ordered Ba0.5Ca0.5F (R-3m) / r²SCAN / volume 26.3 Å³ per atom
intermetallic Sr2AgZn (Amm2) / PET-OMAD-S (machine-learned potential) / volume 30.3 Å³ per atom
intermetallic AuAg2In4 (P-1) / GGA-PBEsol / volume 21.9 Å³ per atom
4H-SiC / GGA-PBEsol / volume 10.4 Å³ per atom; vs expt.: SiC (24-layer polytype, R3m): volume 10.37 Å³/atom (diffraction)
intermetallic Nb2Ru (Fmmm) / HSE / volume 16.3 Å³ per atom
CoPd2Ni (R3m) / GGA-PBEsol / volume 12.7 Å³ per atom
AgAl3 (Pmmn) / EAM (force field) / volume 16.7 Å³ per atom
scandium platinum selenide Sc2Pt2Se7 (Fd-3m) / PET-OMat-S (machine-learned potential) / volume 22.7 Å³ per atom
Cu2Bi2HfO4S2 (Fmmm) / GGA-PBEsol / volume 14.2 Å³ per atom
palladium platinum silicide Pd3PtSi8 (C2/m) / HISS / volume 15.5 Å³ per atom
SrPd2Au4 (I4/mmm) / PET-OMat-S (machine-learned potential) / volume 19.7 Å³ per atom
KRbMnF5 (Pmmm) / r²SCAN / volume 17.8 Å³ per atom
intermetallic RhPd4 (R-3m) / r2SCAN+rVV10 / volume 14.5 Å³ per atom
rubidium chromium selenide RbCrSe2 (R-3m) / r2SCAN+rVV10 / volume 24.4 Å³ per atom
Ca2RuSi2 (C2/m) / GGA-PBEsol / volume 20.1 Å³ per atom
Nb4MoGe3 (I4/mcm) / SevenNet-0 (machine-learned potential) / volume 16.7 Å³ per atom